Calculated properties

Calculations on ordered AlSe$_{0.75}$S$_{0.25}$ (P3m1) (lattice parameters set to Ga$_4$Se$_3$S values) with r2SCAN+D3(BJ) yield a hole mass (harmonic mean over directions) of 0.485 m_e. With HSE06@PBE, we obtain for Ga$_3$P$_2$Sb (I-4m2) ((110) biaxial strain, ε = -3%) a calculated smallest direct gap of 1.054 eV. Experiment gives Ga3P2Sb (alloy, F-43m) a band gap of 1.7 eV (film, spectroscopic ellipsometry). With PBEsol, we obtain for zinc-blende ZnSe (F-43m) (remark: doubtful) a static permittivity of 10.3. As measured, ZnSe (F-43m) has a static permittivity of 9.1 (unclamped). Calculations on hafnium(III) nitride (HfN) (P6$_3$/mmc) (at 15 GPa) with LDA (remark: doubtful) yield a mean Fermi velocity of 5.220 10⁵ m/s. With SCAN, we obtain for TiBiFe2O6 (R3) (at 6 GPa) a net moment of 0.01 μB per atom. With PET-MAD-S 1.6 (machine-learned potential), we obtain for NbPSe (Immm) ([010] axis strained uniaxially by +1%) an energy relative to the unstrained cell of 0.800 meV/atom and a uniaxial stress, positive in tension of 1.430 GPa. With PET-MAD-S 1.6 (machine-learned potential), we obtain for Nb$_3$AsP$_2$ (Cm) ((001) biaxial strain, ε = +3%) a volume of 17.1 Å³ per atom. Calculations on La$_2$YAl$_3$O$_9$ (P-3m1) ([11-20] axis strained uniaxially by -0.8%) with PBE0@PBE yield a calculated smallest direct gap of 5.918 eV. Calculations on Fe2CoNi2 (R-3m) with MEAM (force field) yield a bulk modulus of 193 GPa. With mBJ, we obtain for AgHgAsS3 (Cc) a mean electron mass of 0.63 electron masses. Calculations on Sc2TaNbO8 (P2) (+4.5% shear strain between [010] and [100]) with r²SCAN yield an energy relative to the unstrained cell of 5.437 meV/atom and a shear stress of 3.313 GPa. Calculations on Ga$_6$NP$_5$ (C222) ((001) biaxial strain, ε = +2.4%) with PBE yield a lattice constant a of 5.484 Å, a lattice constant b of 16.35 Å, a lattice constant c of 5.240 Å, a density of 4.151 g/cm³, a mean distance to the nearest neighbour of 2.258 Å and a shortest distance from P to its first shell of neighbours of 2.362 Å. Calculations on NaScN$_2$I$_2$ (P4/mbm) with PBEsol yield a volume of 28.3 Å³ per atom. With MACE-MPA-0 (machine-learned potential), we obtain for ScGeSe$_2$I (I-4m2) (remark: without LO-TO splitting) a top optical phonon of 242 cm⁻¹. With HSE06@PBE, we obtain for In$_2$GaAlO$_6$ (R3) ((0001) biaxial strain, ε = +3%) a calculated smallest direct gap of 3.503 eV. With MACE-MPA-0 (machine-learned potential), we obtain for RbInS2 (I4/mcm) a volume of 28.9 Å³ per atom. In experiments on RbInS2 (C2/c), the volume is 29.33 Å³/atom (diffraction).